Calculated properties

Al6N5As (space group Cm, No. 8) | revTPSS (remark: doubtful: it includes the strain energy of another functional's geometry) | E_form -1.07 eV atom⁻¹
quartz (SiO2) (space group P3_121, No. 152), -1% uniaxial strain along [0001] | SevenNet-l3i5 (machine-learned potential) | E(ε) − E(0) 0.359 meV/atom | applied uniaxial stress (σ > 0 for tension) -0.852 GPa
4H-SiC, -1% biaxial strain in the (10-10) plane | DFT-PBEsol | electron effective mass m* 0.34 m_e; vs experiment: unstrained SiC (4H, P63mc): electron mass = 0.4 m_e (per valley with 3 valleys, used for Richardson constant on (0001))
ZnSnO2 (space group P2_1/m, No. 11) | vdW-DF-cx | calculated E_gap 1.35 eV
Na2Zn2CSe (space group P4mm, No. 99), -1.2% uniaxial strain along [001] | vdW-DF-cx | direction-averaged hole mass mh (harmonic mean) 0.797 m_e
TiHfSi4 (space group F222, No. 22), on the lattice of TiTaSi4 | DFT-PBE | mean density of states in a window of roughly ±0.2 eV centred on EF 0.331 states/eV per atom
InB3N4 (space group P-43m, No. 215) | rSCAN | volume per atom 8.0 Å^3/atom
MoSeTe, atomically thin sheet, +1.2% biaxial strain in its plane | HSEsol (remark: doubtful) | CBM depth below vacuum 4.23 eV
La2CoAlO6 (space group P4/mmm, No. 123), -1% biaxial strain in the (100) plane | MACE-MPA-0 (machine-learned potential) | E(ε) − E(0) 2.367 meV/atom | mean biaxial stress (tension positive) -3.434 GPa
CdZrO2Br2 (space group P4mm, No. 99) | r2SCAN+rVV10 | volume per atom 18.9 Å^3/atom
B8N7Sb (space group Fmm2, No. 42) | HSE06@PBE | calculated E_gap 1.69 eV
Fe2Co2Pd3Ni (space group P2/m, No. 10), +0.8% biaxial strain in the (001) plane | PET-OMat-S (machine-learned potential) | volume per atom 13.1 Å^3/atom
MoGaAs (space group I4mm, No. 107), -0.8% biaxial strain in the (110) plane | DFT-PBE | calculated E_gap 0.00 eV
Ge4S3Se (space group R-3m, No. 166) | PET-OMAD-S (machine-learned potential) | volume per atom 19.6 Å^3/atom
HfTa4C5 (space group Immm, No. 71) | LAK (remark: doubtful: it includes the strain energy of another functional's geometry) | E_form -0.77 eV atom⁻¹
2H-GaSb | DFT (LDA) (remark: doubtful: so small a gap may close between the k-points) | calculated E_gap 0.08 eV; vs experiment: GaSb (P63mc): band gap = 0.84 eV (nanostructure, monochromated valence EELS onset)